Computed values

1. monoclinic zirconia (space group No. 14), (010) facet, film thickness 10.5 Å: HSE06@PBE calculated band-gap energy 3.52 eV [measured: bulk ZrO2 (P21/c): band gap 5.5 eV]
2. Ag1 Au2 (space group No. 164), (0001) facet, film thickness 7.0 Å: r2SCAN+rVV10 calculated band-gap energy 0.00 eV